Calculated properties

FeCo5Al4 (space group P4/mmm); r²SCAN; transverse wave speed c_T in a polycrystalline solid: 3.158 km s⁻¹; Debye temperature from elastic constants: 467.8 K
Sr3CaRu2O9 (space group P21/c); r2SCAN+D3(BJ) (remark: not the ground state); largest local magnetic moment (spin contribution): 1.692 μ_B; vs measured: ordered moment = 1.77 μB (for Ru, 1.5 K, neutron powder diffraction)
CsCl-type LaIn, neutral La-on-In antisite defect (La(In)), In-rich limit, 32-atom supercell; HSE06 (remark: doubtful: it includes the strain energy of another functional's geometry); E_form: 2.92 eV
Y3AgPd8Bi4 (space group I4/mmm); PET-MAD-S 1.6 (machine-learned potential); transverse wave speed c_T in a polycrystalline solid: 1.386 km s⁻¹; Debye temperature from elastic constants: 171.0 K
ZnVO3 (100) surface (space group Pnma), t_film = 5.1 Å; r2SCAN+D3(BJ); electron affinity: 4.10 eV
V3SiC (001) surface (space group Pnma), t_film = 16.7 Å; r²SCAN; work function φ: 4.27 eV
HfS2Cl2, substitutional Te impurity at the Cl site (Te(Cl)) in a sheet, 1 out of 12; LDA; electron affinity: 5.63 eV
InAlAsSb (space group P3m1), neutral Al-on-Sb antisite defect (Al(Sb)), calculated in a cell of 36 atoms; revTPSS (remark: doubtful); total spin moment m_s of the cell: 0.250 μ_B; largest local magnetic moment (spin contribution): 0.019 μ_B
Au5Cu3 (space group P4/mmm); MACE-MPA-0 (machine-learned potential); lowest Γ-point phonon frequency excluding acoustic modes (imaginary reported as negative): 32.61 cm⁻¹
ScNiCu (space group I4mm), substitutional Pt impurity at the Cu site (Pt(Cu)), 1 out of 9; PET-OMat-S (machine-learned potential); substitutional energy: -1.20 eV
Zn4In4PO9 (space group Cm), closely spaced impurity pair; r²SCAN; shortest P–P distance: 2.684 Å
Ti6AsPO (space group Cm); HSE06 (remark: doubtful: it includes the strain energy of another functional's geometry); ΔH_mix relative to Ti6As2O (C2/m) and Ti6P2O (C2/m): 1.019 meV atom⁻¹